[DFT-PBE] BiCaReSb (I4/mmm, No. 139): volume = 25.2 Å³ per atom
[PET-OMAD-S (machine-learned potential)] GeLuNbO₈Si (I4̄m2, No. 119): volume = 11.3 Å³ per atom
[PET-MAD-S 1.6 (machine-learned potential)] GaMgO₄Sc (R3m, No. 160), (101̄0) in-plane biaxial strain of +1.5%: energy relative to the unstrained cell = 3.987 meV/atom, mean in-plane stress, positive in tension = 3.754 GPa
[DFT-PBEsol] β-N₄Si₃, under 3 GPa pressure: lowest optical phonon at the zone centre (negative if imaginary) = 171.6 cm⁻¹, mean electronic relative permittivity = 4.290 [experimental value: N4Si3 (P63/m) at ambient pressure: electronic permittivity = 4]
[DFT-r2SCAN] Al₃In₂N₇Sc₂ (R3m, No. 160), (0001) in-plane biaxial strain of -3%: lattice constant a = 2.992 Å, lattice constant c = 53.78 Å, density = 5.958 g/cm³, mean distance to the nearest neighbour = 2.119 Å, shortest distance from N to its first shell of neighbours = 2.050 Å, longest distance from N to its first shell of neighbours = 2.267 Å
[DFT-PBEsol] IrCoPdSi6 (P3m1), at 4.5 GPa: calculated band gap = 0.00 eV
[DFT-PBEsol] CuO₃Sn (R32, No. 155), under 5 GPa pressure: lattice constant a = 5.186 Å, lattice constant c = 14.09 Å, density = 6.988 g/cm³, mean distance to the nearest neighbour = 2.011 Å, mean distance from the Cu site to its 6 nearest neighbours = 2.090 Å
[PBE+U] Cs6NiO4 (P63mc): lattice constant a = 10.39 Å, lattice constant c = 7.003 Å
[DFT-PBE] KLiS₃Zr (Cmcm, No. 63): hole mass (harmonic mean over directions) = 0.484 m_e
[DFT-PBE] Sr2HfSnO6 (P4/mmm): energy of formation = -2.76 eV per atom
[GW (G₀W₀@PBE)] Bi₂GaInO₆ (P6̄m2, No. 187): calculated band gap = 2.03 eV
[PBE+U] B₆O₁₅V₄ (R3, No. 146): lattice constant a = 12.28 Å, lattice constant c = 6.718 Å